Formula & Symmetry & Case & Method & Remark & Result & measured \\
\hline
indium monotelluride & Fm-3m, No. 225 & P = 4 GPa & LDA & - & volume per atom 26 Å³/atom & InTe (Fm-3m) at ambient pressure: volume = 29.22 Å³/atom (diffraction) \\
TiF3 & Pm-3m & - & SevenNet-l3i5 (machine-learned potential) & - & volume per atom 15 Å³/atom & TiF3 (R-3c): volume = 14.53 Å³/atom (diffraction) \\
Al$_2$Co & P-3m1, No. 164 & - & PBE & - & D(E) averaged from about 0.2 eV below to about 0.2 eV above E$_F$ 0.566 states/eV per atom; average Fermi velocity 4.841 10⁵ m/s; DOS spin polarization near E$_F$ -12.13 %; highest spin moment of any atom 0.686 μB & - \\
Bi$_2$O$_8$PTa & Cm, No. 8 & - & r²SCAN & doubtful: it includes the strain energy of another functional's geometry & formation energy per atom -2.0 eV per atom & - \\
Al$_4$As$_3$Sb & Pmm2, No. 25 & - & PBE & without LO-TO splitting & maximum zone-center phonon frequency (no LO-TO splitting) 362 cm-1 & - \\
AlAuLu & F-43m, No. 216 & - & MACE-MPA-0 (machine-learned potential) & - & formation energy per atom -0.6 eV per atom & - \\
h-BN & P63/mmc & +2.4% uniaxial strain along [11-20] & GW (G0W0@PBE) & - & calculated smallest direct gap 5.002 eV & BN (hexagonal (h-BN), P63/mmc): smallest direct gap = 6.45 eV (film, doped, 300 K, photocurrent excitation spectroscopy) \\
Cd$_4$S$_2$SeTe & P4mm, No. 99 & - & rev-vdW-DF2 & - & formation energy per atom -0.5 eV per atom & - \\
Ge$_3$SnTe$_4$ & Pm, No. 6 & (001) in-plane biaxial strain of -2% & rev-vdW-DF2 & - & calculated bandgap energy 0.0 eV & - \\
O$_8$TaV$_3$ & Amm2, No. 38 & - & PBEsol & - & net magnetic moment μ 0.3 Bohr magnetons per atom & - \\
cobalt blue (CoAl$_2$O$_4$) & - & (001) in-plane biaxial strain of +1.2% & HSE06 & - & calculated smallest direct gap 5.163 eV; highest spin moment of any atom 2.502 μB & CoAl2O4 (Fd-3m): band gap = 3.9 eV (powder, nanostructure, diffuse reflectance); unstrained CoAl2O4 (spinel, Fd-3m): ordered moment = 1.9 μB (for Co, 3 K, neutron powder diffraction) \\
CsCl-type SiRu & Pm-3m & - & PBEsol & - & G$_{Hill}$ 122.7 GPa; polycrystalline Young's modulus (Hill) 319.7 GPa; elastic constant C$_{11}$ 524.2 GPa; elastic constant C$_{12}$ 142.9 GPa; elastic constant C$_{44}$ 90.67 GPa & - \\
HfSi$_4$TiV$_2$ & Pm, No. 6 & - & PET-OMat-S (machine-learned potential) & without LO-TO splitting & maximum zone-center phonon frequency (no LO-TO splitting) 466 cm-1 & - \\
Ge$_3$O$_8$Si & P2, No. 3 & (001) in-plane biaxial strain of +1% & r²SCAN & - & electron band mass 0.28 m_e & - \\
C$_2$SiTi & P6$_3$mc, No. 186 & - & PBE & - & calculated bandgap energy 1.0 eV & - \\
Cd$_2$S$_3$SeZn$_2$ & R3m, No. 160 & - & Stillinger-Weber (force field) & - & G$_{Hill}$ 35.48 GPa; polycrystalline Young's modulus (Hill) 91.99 GPa; elastic constant C$_{11}$ 128.0 GPa; elastic constant C$_{12}$ 50.20 GPa; elastic constant C$_{13}$ 47.94 GPa; elastic constant C$_{33}$ 129.9 GPa & - \\
S$_4$Se$_4$Sn$_3$Ti & P3m1, No. 156 & - & PBEsol & doubtful: the gap is so narrow that the bands may be inverted & direction-averaged hole mass m$_h$ (harmonic mean) 0.176 m_e & - \\
alpha-molybdenum trioxide & Pnma, No. 62 & +1% uniaxial strain parallel to [100] & rev-vdW-DF2 & - & longest center-to-vertex distance in the Mo coordination polyhedron 1.946 Å; mean transverse normal strain -0.085 % & - \\
CoMnNi$_6$ & P4/mmm, No. 123 & (001) in-plane biaxial strain of -1.6% & optB88-vdW & - & total density of states (TDOS) at E$_F$ 1.238 states/eV per atom; DOS spin polarization near E$_F$ -61.08 %; highest spin moment of any atom 3.183 μB & - \\
Co$_{12}$MoNb$_3$ & P4/mmm, No. 123 & (001) in-plane biaxial strain of -1% & PBE & - & a-axis length 7.166 Å; c 3.648 Å; ρ 9.591 g/cc; mean nearest-neighbour (NN) spacing 2.514 Å; smallest first-neighbour distance of molybdenum 2.501 Å; longest center-to-vertex distance in the Mo coordination polyhedron 2.531 Å & - \\
wurtzite indium nitride & - & (0001) biaxial strain, ε$_∥$ = +1.5%, ε$_⊥$ = 0 & PBE+D3(BJ) & without LO-TO splitting & maximum zone-center phonon frequency (no LO-TO splitting) 525 cm-1 & InN (F-43m): highest zone-centre phonon = 457 cm⁻¹ (film, Raman scattering) \\
cubic barium titanate & - & (001) in-plane biaxial strain of +2% & rigid-ion Morse (force field) & - & E(ε) − E(0) 6.257 meV atom⁻¹; average in-plane stress (tensile positive) 3.804 GPa & - \\
CoP3 & Im-3 & - & PBE & - & a-axis length 7.721 Å; ρ 4.383 g/cc; mean nearest-neighbour (NN) spacing 2.223 Å; smallest first-neighbour distance of cobalt 2.223 Å; longest center-to-vertex distance in the Co coordination polyhedron 2.223 Å & a = 7.707 Å, density = 4.41 g/cm³ (skutterudite, 298 K, X-ray density) \\
Ni$_2$OsSi & Fm-3m, No. 225 & - & SevenNet-l3i5 (machine-learned potential) & - & lowest Γ-point phonon frequency excluding acoustic modes (imaginary reported as negative) -28.38 cm-1 & - \\
InGa3Al2N6 & Cm & - & r²SCAN & - & electron band mass 0.22 m_e & - \\
O$_7$Sc$_2$SiTi & Cm, No. 8 & - & PBE & - & a-axis length 6.465 Å; b 8.772 Å; c 5.002 Å; ρ 3.326 g/cc; mean nearest-neighbour (NN) spacing 1.790 Å; conventional unit cell angle β 102.1 degrees & - \\
Br$_6$PRb$_3$ & Fm-3m, No. 225 & P = 1 GPa & HSE06 & - & calculated smallest direct gap 3.220 eV & - \\
Al$_2$RhRu & Fm-3m, No. 225 & - & MACE-MPA-0 (machine-learned potential) & - & bulk elastic modulus 212 GPa & - \\
O$_6$Si$_2$Sn & C2, No. 5 & - & rigid-ion Morse (force field) & - & lowest Γ-point phonon frequency excluding acoustic modes (imaginary reported as negative) 101.2 cm-1 & - \\
sodium yttrium fluoride & R-3m, No. 166 & - & r²SCAN & - & calculated bandgap energy 7.5 eV & - \\
Cl$_4$CuFe & - & ultrathin sheet, isotropic in-plane strain of +0.5% & PBEsol & - & calculated bandgap energy 0.0 eV & - \\
Sc3C2F & P-3m1 & - & PBEsol & without LO-TO splitting & maximum zone-center phonon frequency (no LO-TO splitting) 641 cm-1 & - \\